Zn₂Cs₆O₅ (Cm)
functional: r2SCAN+rVV10
V/N: 24.9 Å³ per atom

antiperovskite SnCo₃C (Pm3̄m)
functional: r²SCAN
V/N: 11.2 Å³ per atom

Sn₂TlMg₂As₅ (P1)
functional: r2SCAN+rVV10
V/N: 27.9 Å³ per atom

ScTa3C3 (I4132)
functional: GGA-PBEsol
V/N: 12.5 Å³ per atom

Pd₈Rh₉Mn₄Mg₁₂Sr₂ (P3̄m1)
functional: r2SCAN+rVV10
V/N: 16.8 Å³ per atom

Sn₂AuPd₅ (Cmmm)
functional: r²SCAN
V/N: 16.4 Å³ per atom

Al₃Rb₆H₄F₁₁ (P4̄2m)
functional: r²SCAN
V/N: 19.9 Å³ per atom

Li₃NaCs₈Ge₁₂As₄ (R3)
functional: HSE
V/N: 32.9 Å³ per atom

Sc₅As₃Se₂ (P3̄m1)
functional: r²SCAN
V/N: 20.6 Å³ per atom

WTe₃O₁₂ (P1̄)
functional: r2SCANh
V/N: 11.7 Å³ per atom

In₃Cd₃As₂PSe₃ (Cm)
functional: r²SCAN
V/N: 28.2 Å³ per atom

Rh₂Bi₂O₇ (Fd3̄m)
functional: SCAN
V/N: 12.3 Å³ per atom

Zn₃Pd₄Ti (I4/mmm)
functional: r²SCAN
V/N: 14.3 Å³ per atom

NdCsTe₂ (Fd3̄m)
functional: vdW-DF-cx
V/N: 40.3 Å³ per atom
expt.: NdCsTe2 (R-3m): volume = 40.78 Å³/atom (diffraction)

Pd₉Mn₂Br (P4̄m2)
functional: r²SCAN
V/N: 16.4 Å³ per atom

Co6GaAlB6 (Cmcm)
functional: r²SCAN
V/N: 9.0 Å³ per atom

disodium metasilicate (P6₃mc)
functional: r²SCAN
V/N: 13.2 Å³ per atom
expt.: Na2SiO3 (Cmc21): volume = 12.58 Å³/atom (diffraction)

YInO2 (R-3m)
functional: r2SCAN+rVV10
V/N: 16.8 Å³ per atom

Ta₄Ir₄LaSr₃Ba₄O₂₄ (P4̄3m)
functional: r²SCAN
V/N: 13.2 Å³ per atom

Ni₆NbZr (Pmm2)
functional: GGA-PBEsol
V/N: 12.3 Å³ per atom

Ga₂Rh₃Ca (P6/mmm)
functional: r²SCAN
V/N: 17.1 Å³ per atom

AlSc₇ (P3̄m1)
functional: r²SCAN
V/N: 23.3 Å³ per atom

Pd₅Te₈ (P3̄m1)
functional: r2SCAN+rVV10
V/N: 24.3 Å³ per atom

bismuth orthoarsenate (I4₁/amd)
functional: r2SCAN+rVV10
V/N: 14.1 Å³ per atom
expt.: BiAsO4 (P21/c): volume = 13.35 Å³/atom (diffraction)

AlAu (P2₁3)
functional: r²SCAN
V/N: 16.5 Å³ per atom

BiMgCaI (P3̄m1)
functional: r2SCAN+rVV10
V/N: 34.1 Å³ per atom

PtCo₃N (Pm3̄m)
functional: r²SCAN
V/N: 10.9 Å³ per atom

PtIr₂W₈C₇ (P6̄m2)
functional: r²SCAN
V/N: 11.5 Å³ per atom

SnNi₂ (P6₃/mmc)
functional: r²SCAN
V/N: 13.7 Å³ per atom

WS2 (R3m)
functional: HSE06+D3
V/N: 16.7 Å³ per atom
expt.: volume = 17.74 Å³/atom (diffraction)

RuLa₂ (P4₂/mnm)
functional: r²SCAN
V/N: 32.1 Å³ per atom

Ga₂Mo (P6₂22)
functional: HSE
V/N: 15.2 Å³ per atom